First-principles data

When BeZnSeTe [P3m1] (-1.5% isotropic strain within the (0001) plane) is calculated with PET-MAD-S 1.6 (machine-learned potential), the V/N is 22.2 Å³ per atom.

We ran r2SCAN on hexagonal close-packed Os and found that its V/N is 14.0 Å³ per atom. Experiment gives it a volume of 13.98 Å³/atom (diffraction).